Simulation summary

SrHfO3 (Imma) by LAK (remark: doubtful) → hole mass (harmonic mean over directions) 2.200 m_e
PdPtSe4O10 (P-1), +2.4% strain applied along the [001] axis by rVV10 → longest distance from Pd to its first shell of neighbours 2.065 Å, mean transverse strain -0.661 %
LaLuAl2O6 (P4/mmm) by DFT (PBEsol) → calculated band gap 3.12 eV
BiSbS2I2 (Pmn21) by PBE+D3(BJ) → energy of formation -0.60 eV/atom
anatase TiO2 (I41/amd), +1.5% biaxial strain in the (100) plane by DFT (PBEsol) → volume 11.5 Å³/atom; vs experiment: unstrained TiO2 (I41/amd): volume = 12.01 Å³/atom (diffraction)
zinc-blende aluminum phosphide by DFT (PBE) → shear modulus (Hill average) 47.13 GPa, Young's modulus (Hill average) 118.8 GPa, elastic constant C11 125.7 GPa, elastic constant C12 61.31 GPa, elastic constant C44 60.84 GPa
PtRuGeSi (P4mm) by DFT (PBEsol) → density of states within about 0.2 eV of the Fermi level 0.598 states/eV per atom, mean Fermi velocity 3.113 10⁵ m/s, spin polarisation near the Fermi level 16.62 %, largest spin moment on one atom 0.386 μB
YbMg2Sb2 (P-3m1) by HSEsol (remark: 4f levels left out) → calculated smallest direct gap 2.000 eV
TaPt4S10 (C2/m), -3% (100) biaxial strain, out-of-plane dimension fixed by GFN1-xTB (tight binding) → calculated band gap 0.00 eV
ferroelectric lithium tantalate (R3c) by r2SCAN meta-GGA → volume 10.5 Å³/atom; vs experiment: volume = 10.56 Å³/atom (diffraction)
WMoSi4 (C2/m), -4.5% (001) biaxial strain, out-of-plane dimension fixed by PET-MAD-S 1.6 (machine-learned potential) → energy relative to the unstrained cell 98.69 meV/atom, mean in-plane stress, positive in tension -30.08 GPa
GeY2Sb2Te7 (P3m1) by rev-vdW-DF2 → density 5.997 g/cm³, mean distance to the nearest neighbour 3.009 Å, lattice constant a 4.298 Å, lattice constant c 24.01 Å, mean distance from the Y site to its 6 nearest neighbours 3.073 Å
WTe2, sheet, +1.6% uniaxial strain in its plane, at right angles to a shortest lattice vector by DFT (PBE) → ionization energy 4.73 eV
InAl3SbAs3 (Cm) by MACE-MPA-0 (machine-learned potential) → elastic Debye temperature 285.5 K
NbWSi (P-62m) by DFT (PBE) → energy of formation -0.44 eV/atom
zinc-blende CdS (F-43m), +0.75% biaxial strain in the (111) plane by DFT (PBEsol) → volume 25.0 Å³/atom; vs experiment: unstrained CdS (F-43m): volume = 24.81 Å³/atom (diffraction)
Ir2GaSb (P-6m2), +1.5% [11-20]/[1-100] shear strain by DFT (PBE) → density of states within about 0.2 eV of the Fermi level 0.399 states/eV per atom, mean Fermi velocity 7.280 10⁵ m/s, energy relative to the unstrained cell 0.474 meV/atom, shear stress 0.551 GPa
CdMnSe2 (P-3m1) by SevenNet-l3i5 (machine-learned potential) (remark: not the ground state) → volume 22.3 Å³/atom
CdZn3O4 (P3m1), (0001) in-plane biaxial strain of +0.75% by DFT (PBE) → volume 13.6 Å³/atom
Al5PAs4 (I-4m2) by DFT (PBE) → volume 23.0 Å³/atom
ScYO3 (R3c), -0.75% uniaxial strain along [0001] by PBE0 → calculated smallest direct gap 6.901 eV
AgIn4 (I4/mmm), with the lattice vectors of CuIn4 by r2SCAN meta-GGA → mean distance to the nearest neighbour 3.045 Å, mean distance from the Ag site to its 12 nearest neighbours 3.036 Å
YScInN3 (P3m1), +3.6% [11-20]/[0001] shear strain by PET-OMat-S (machine-learned potential) → lowest optical phonon at the zone centre (negative if imaginary) 90.69 cm⁻¹
B-niobium pentoxide (C2/c) by HSE06@PBE → calculated band gap 4.48 eV; vs experiment: Nb2O5 (phase not stated): band gap = 3.4 eV (n-type)